First-principles data

S5Se3Sn4 [No. 1], neutral Se on the S site (site 1 of 5), supercell size: 24 atoms by PBE+D3(BJ) -> calculated max. energy gap near EF 0.568 eV, calculated energy gap between occupied and unoccupied states 0.568 eV; vs observed: undoped SnS1.25Se0.75 (alloy, P-3m1): optical gap = 1.71 eV (300 K, piezoreflectance)
GaN (gallium(III) nitride), neutral vacant N site, supercell size: 36 atoms by GGA-PBEsol -> calculated max. energy gap near EF 2.157 eV, calculated energy gap between occupied and unoccupied states 0.000 eV; vs observed: undoped GaN (P63mc): band gap = 3.45 eV (298 K, direct)
LuBi2O4Cl [P4/mmm], Ti substituting for Bi, 25% Ti by r²SCANh (remark: doubtful) -> calculated max. energy gap near EF 1.613 eV
Mg2CdZnTe4 [Cm], neutral Te vacancy (next to 3 Mg and 1 Zn), 32-atom cell by WC -> calculated max. energy gap near EF 1.302 eV, calculated energy gap between occupied and unoccupied states 1.302 eV
As3B2Ga [No. 8], neutral As on the Ga site, supercell size: 30 atoms by r²SCAN -> calculated max. energy gap near EF 0.265 eV, calculated energy gap between occupied and unoccupied states 0.265 eV
SnSiO4 [Cmmm], under +1.5% of biaxial strain in the (010) plane ({110} on the underlying tetragonal axes) by HSE06@PBE -> calculated max. energy gap near EF 3.626 eV, calculated energy gap between occupied and unoccupied states 3.626 eV
SnP2O7 (tin(IV) pyrophosphate) [No. 2], As at the O position (site 5 of 7), 1/28 substitution by HSE03 -> calculated max. energy gap near EF 2.339 eV, calculated energy gap between occupied and unoccupied states 2.339 eV, total magnetic moment per cell 1 μB, largest local magnetic moment (spin contribution) 0.331 μB
B3Ca3LiMgN6 [No. 166] by r²SCAN -> calculated max. energy gap near EF 2.619 eV, calculated energy gap between occupied and unoccupied states 2.619 eV
GaO6SbSr2 [No. 87], neutral vacant O site (4-fold site), supercell size: 40 atoms by HSE06@PBE -> calculated max. energy gap near EF 2.416 eV, calculated energy gap between occupied and unoccupied states 2.416 eV; vs observed: undoped GaO6SbSr2 (I4/m): band gap = 3.52 eV (powder, 295 K, diffuse reflectance)
Cu2CdGeTe4 [C2], under +0.75% of biaxial strain in the (110) plane by GGA-PBE -> calculated max. energy gap near EF 0.515 eV, calculated energy gap between occupied and unoccupied states 0.000 eV
niobium vanadium oxide NbVO5 [No. 1], neutral vacant O site (next to 2 Nb and 1 V), supercell size: 28 atoms by GGA-PBE -> calculated max. energy gap near EF 1.666 eV, calculated energy gap between occupied and unoccupied states 0.207 eV
Mg2N4SiSn [No. 82], neutral Sn on the Mg site (site 1 of 2), supercell size: 32 atoms by HSE06@PBE -> calculated max. energy gap near EF 2.170 eV, calculated energy gap between occupied and unoccupied states 0.634 eV
strontium barium fluoride SrBaF4 [No. 123], neutral vacant F site, supercell size: 24 atoms by GGA-PBEsol -> calculated max. energy gap near EF 5.144 eV, calculated energy gap between occupied and unoccupied states 0.345 eV
magnesium cadmium zinc oxide MgCd2Zn3O6 [No. 5], neutral vacant Zn site (site 1 of 2), supercell size: 36 atoms by GGA-PBE -> calculated max. energy gap near EF 0.767 eV, calculated energy gap between occupied and unoccupied states 0.000 eV
MoSSe [No. 187] by HSEsol -> calculated max. energy gap near EF 1.153 eV, calculated energy gap between occupied and unoccupied states 1.153 eV; vs observed: MoSSe (P3m1): band gap = 1.96 eV (film, 1 layer, 13 K, scanning tunnelling spectroscopy)
BaH2 (barium hydride) [No. 62], Ca at the Ba position, 1/8 substitution by LDA -> calculated max. energy gap near EF 1.988 eV, calculated energy gap between occupied and unoccupied states 1.988 eV
Cd8Se3Te5 [Pm], In substituting for Cd (site 6 of 8), 6.25% In by r²SCAN (remark: doubtful: the moment doesn't fit the electron count, so bands are partly filled on this k-mesh) -> calculated max. energy gap near EF 0.306 eV, calculated energy gap between occupied and unoccupied states 0.000 eV
Cu2O (dicopper oxide) [No. 224], neutral vacant O site, supercell size: 48 atoms by HSEsol -> calculated max. energy gap near EF 2.235 eV, calculated energy gap between occupied and unoccupied states 2.235 eV; vs observed: undoped Cu2O (cuprite, Pn-3m): band gap = 2.2 eV
beta-copper gallium oxide, neutral vacant O site (site 1 of 2), supercell size: 32 atoms by GGA-PBEsol -> calculated max. energy gap near EF 0.598 eV, calculated energy gap between occupied and unoccupied states 0.598 eV; vs observed: undoped CuGaO2 (Pna21): band gap = 1.47 eV (powder, diffuse reflectance absorption edge)
Al3As2BP2 [No. 156] by GGA-PBEsol -> calculated max. energy gap near EF 0.582 eV, calculated energy gap between occupied and unoccupied states 0.582 eV
MgO (magnesia) by PBE0@PBE -> calculated max. energy gap near EF 7.583 eV, calculated energy gap between occupied and unoccupied states 7.583 eV; vs observed: band gap = 7.8 eV (direct)
Ge2Si [C2/m] by PBEsol0 -> calculated max. energy gap near EF 1.611 eV, calculated energy gap between occupied and unoccupied states 1.611 eV
Li6MgCl8 [I4/mmm] by GGA-PBE -> calculated max. energy gap near EF 6.223 eV, calculated energy gap between occupied and unoccupied states 6.223 eV
Ge3N8Si3 [No. 44], In at the Ge position (4-fold site), 1/6 substitution by PBE+D3(BJ) -> calculated max. energy gap near EF 2.311 eV, calculated energy gap between occupied and unoccupied states 0.000 eV